- Sn3Cd5Se8 (No. 166): LDA (VWN) density of states within about 0.4 eV of the Fermi energy 0.159 states/eV per atom
- FeO (No. 36), with the lattice vectors of MnO: PBEsol density of states within about 0.4 eV of the Fermi energy 1.264 states/eV per atom, largest normal-mode wavenumber at the simulation cell's Brillouin-zone center 426.9 1/cm, largest local magnetic moment (spin contribution) 3.013 μB; vs observed: FeO (Fm-3m): ordered moment = 4.03 μB (for Fe, for the composition Fe₀.₉₉O, at 8 K, by neutron diffraction, on a powder)
- MoSTe (No. 216): LDA density of states within about 0.4 eV of the Fermi energy 0.676 states/eV per atom
- ZnW2O4 (No. 227), (111) biaxial strain, ε = -2.25%: HSE06 density of states within about 0.4 eV of the Fermi energy 0.310 states/eV per atom, strain energy per atom 4.320 meV atom⁻¹, mean biaxial stress (tension positive) -2.609 GPa
- LaGe (P21/m): HISS density of states within about 0.4 eV of the Fermi energy 0.586 states/eV per atom
- NiCuMoTi3 (No. 139), (110) biaxial strain, ε = -1%: r²SCAN+rVV10 density of states within about 0.4 eV of the Fermi energy 1.028 states/eV per atom, strain energy per atom 1.778 meV atom⁻¹, mean biaxial stress (tension positive) -1.929 GPa
- MoWFe6Si4 (I4/mmm): HSE03 density of states within about 0.4 eV of the Fermi energy 0.305 states/eV per atom, largest normal-mode wavenumber at the simulation cell's Brillouin-zone center 478.2 1/cm
- NiFe2Si (No. 44): r²SCAN density of states within about 0.4 eV of the Fermi energy 0.451 states/eV per atom, degree of spin polarisation around EF -22.11 %, largest normal-mode wavenumber at the simulation cell's Brillouin-zone center 337.8 1/cm, largest local magnetic moment (spin contribution) 2.923 μB
- SnGe3S2Se6 (Pm): optB88-vdW density of states within about 0.4 eV of the Fermi energy 0.398 states/eV per atom
- Al2GaInLa (No. 63): PBEsol density of states within about 0.4 eV of the Fermi energy 0.469 states/eV per atom, largest normal-mode wavenumber at the simulation cell's Brillouin-zone center 291.4 1/cm, alloy formation enthalpy from the I4/mmm parent compounds LaGa2Al2 and LaIn2Al2 6.092 meV atom⁻¹
- Rh6Li3SiGe2 (No. 71): HSE06 density of states within about 0.4 eV of the Fermi energy 0.194 states/eV per atom, G_Hill 114.4 GPa, Hill-averaged Young's modulus 288.5 GPa, largest normal-mode wavenumber at the simulation cell's Brillouin-zone center 489.9 1/cm, alloy formation enthalpy from the Fm-3m parent compounds LiRh2Ge and LiRh2Si 2.098 meV atom⁻¹, VRH Poisson's ratio 0.261
- In3Cu4Au (No. 25): LDA density of states within about 0.4 eV of the Fermi energy 0.383 states/eV per atom
- Ga3NSb2 (No. 22): r²SCAN+D4+SOC density of states within about 0.4 eV of the Fermi energy 0.204 states/eV per atom
- TaNb2Pd6Al3 (Cmmm): HSE06 density of states within about 0.4 eV of the Fermi energy 0.479 states/eV per atom, largest normal-mode wavenumber at the simulation cell's Brillouin-zone center 330.0 1/cm, alloy formation enthalpy from the P4/mmm parent compounds NbPd2Al and TaPd2Al -2.603 meV atom⁻¹
- Al2PtCo (No. 4): TM density of states within about 0.4 eV of the Fermi energy 0.384 states/eV per atom, degree of spin polarisation around EF -25.80 %, largest local magnetic moment (spin contribution) 1.027 μB
- ordered In2.5Ga0.5S4 (No. 82), under 4 GPa pressure: r²SCAN+SOC density of states within about 0.4 eV of the Fermi energy 0.215 states/eV per atom
- ZnTi (No. 123): r²SCAN density of states within about 0.4 eV of the Fermi energy 0.547 states/eV per atom, degree of spin polarisation around EF 7.23 %, largest local magnetic moment (spin contribution) 0.766 μB
- InPd2F8 (No. 12), +1% [010] uniaxial strain: LDA density of states within about 0.4 eV of the Fermi energy 0.260 states/eV per atom, strain energy per atom 0.464 meV atom⁻¹, uniaxial tensile stress (negative in compression) 1.108 GPa
- Hf4Si2AsPTe4 (No. 121): HSE12s density of states within about 0.4 eV of the Fermi energy 0.199 states/eV per atom
- Ca4TeSIBr (P2/m): LDA density of states within about 0.4 eV of the Fermi energy 0.450 states/eV per atom, largest normal-mode wavenumber at the simulation cell's Brillouin-zone center 272.5 1/cm, alloy formation enthalpy from the P2/m parent compounds Ca4TeSI2 and Ca4TeSBr2 17.12 meV atom⁻¹
- HgZnCu2La (No. 22): AM05 density of states within about 0.4 eV of the Fermi energy 0.587 states/eV per atom
- BaPtAs (P-6m2): HSE06 density of states within about 0.4 eV of the Fermi energy 0.524 states/eV per atom, largest normal-mode wavenumber at the simulation cell's Brillouin-zone center 206.8 1/cm
- In3Hg6Nb2Ta (No. 65): HISS density of states within about 0.4 eV of the Fermi energy 0.446 states/eV per atom
- Y3Ag (P4/mmm): PBEsol density of states within about 0.4 eV of the Fermi energy 1.363 states/eV per atom, largest normal-mode wavenumber at the simulation cell's Brillouin-zone center 150.8 1/cm